According to r2SCAN+rVV10, Ca2Pt2In (C2/c, #15) has an elongation ratio of the Wulff shape of 1.12, a flatness of the equilibrium crystal shape of 1.01, a Wulff area ratio A_{hkl}/A_total for the dominant form of 17 %, an area-weighted mean surface energy from the Wulff construction of 1.17 J/m², a nanoparticle formation energy (size 5 nm) of -0.753 eV atom⁻¹ and a sphericity of the equilibrium crystal shape of 0.96.

According to r2SCAN, BaCa7Zr12O32 (Cm, #8) has a formation enthalpy of -3.6 eV atom⁻¹.

At the HSE06 level, LaCoN3 (C2/m) shows a theoretical smallest direct band-gap energy Eg,dir of 1.81 eV.

According to r2SCAN, Li7Ag24 (Amm2, #38) (spin-restricted) has a density ρ of 8.30 g/cm³, a cohesive energy of the solid of 2.66 eV atom⁻¹ and a total DOS at the Fermi energy of 0.278 per eV per atom.

According to PBEsol, VCrC2 (P4/mmm, #123) has a shear modulus μ of 199 GPa and an elastic modulus (E) of 493 GPa.

According to r2SCAN+rVV10, SrIn3(10-12) surface (P6_3/mmc, #194) has an electron work function of 3.5 eV.

According to r2SCAN, Rh7In (Fm-3m, #225) has a volume per atom of 14 Å^3/atom.

At the a hydrogen-like model (on r2SCAN's band mass) level, interstitial Ag in PdSi64 (P-43m) (remark: a hydrogen-like estimate) shows a depth of the donor charge transition level from the CBM of 0.04 eV and an energy separation between the deepest defect level and the nearest band edge of 0.04 eV.

At the r2SCAN level, a neutral Y vacancy (V_Y) in LaY4Ag5 (P4/mmm, #123) shows a total magnetic moment change ΔM upon vacancy formation of 0.00 μB.

According to r2SCAN, FeB-type YCu (Pnma, #62) has an average energy of a set of vacancies of 1.60 eV.

At the r2SCAN level, Ni5Pd7 (C2/m, #12) shows a density ρ of 10.72 g/cm³, an E_hull (compound itself excluded from the hull) of 32 meV/atom, a cohesive energy of the solid of 4.32 eV atom⁻¹ and a total DOS at the Fermi energy of 0.79 per eV per atom.

As measured, LiPt2 (Fd-3m) has a volume of 18.29 Å³/atom (diffraction). At the r2SCAN level, LiPt2 (Fd-3m, #227) (spin-restricted) shows a volume per atom of 17 Å^3/atom.

At the r2SCAN+rVV10 level, lead orthogermanate (P4_2/mbc, #135) shows a formation enthalpy of -1.5 eV atom⁻¹.

At the r2SCAN level, PbCeN (P4/nmm, #129) shows a shear modulus μ of 27 GPa and an elastic modulus (E) of 71 GPa.

At the r2SCAN+U level, NaFeSnO4 (Pmc21) shows a max. atomic moment of 4.02 μB, a magnetic polarization J of 0.00 T and an energy by which FM order is favored over the best competing order of -7 meV per magnetic atom.

At the PBEsol level, ordered Hf0.5Ti2.5C2 (C2/m, #12) shows a density ρ of 6.25 g/cm³, an E_hull (compound itself excluded from the hull) of 94 meV/atom and a total DOS at the Fermi energy of 0.52 per eV per atom.

At the r2SCAN level, ScZr2Ga2 (P4/mbm, #127) shows an elongation ratio of the Wulff shape of 1.04, a flatness of the equilibrium crystal shape of 1, a Wulff area ratio A_{hkl}/A_total for the dominant form of 31 %, an area-weighted mean surface energy from the Wulff construction of 1.73 J/m², a nanoparticle formation energy (size 5 nm) of -0.349 eV atom⁻¹ and a sphericity of the equilibrium crystal shape of 0.97.

According to r2SCAN, PrGa2Al2 (I4/mmm) has a formation enthalpy of -0.5 eV atom⁻¹.

Experimentally, CuGaSe2 (I-42d) has a volume of 21.76 Å³/atom (293 K, diffraction). According to r2SCAN, chalcopyrite CuGaSe2 (I-42d) has a volume per atom of 22 Å^3/atom.

According to r2SCAN, the (110) surface of Gd3Ni6Sn2 (Im-3m) has a surface formation energy of 1.1 J/m².

When CdGa2Se4 (I-4) is measured, the density is 5.32 g/cm³ (defect chalcopyrite). According to r2SCAN+rVV10, defect chalcopyrite cadmium gallium selenide (I-4, #82) has a density ρ of 5.26 g/cm³, an E_hull (compound itself excluded from the hull) of -18 meV/atom and a cohesive energy of the solid of 3.32 eV atom⁻¹.

At the r2SCAN+U level, Ti2VO5 (Cmcm) (remark: the magnetic order is undecided) shows a max. atomic moment of 1.78 μB and an energy by which FM order is favored over the best competing order of 4 meV per magnetic atom.

According to r2SCAN, Ga8RuTa7F48 (P1, #1) has a volume per atom of 16 Å^3/atom.

According to r2SCAN, CaAg6Ga2 (P4/mmm, #123) has a volume per atom of 19 Å^3/atom.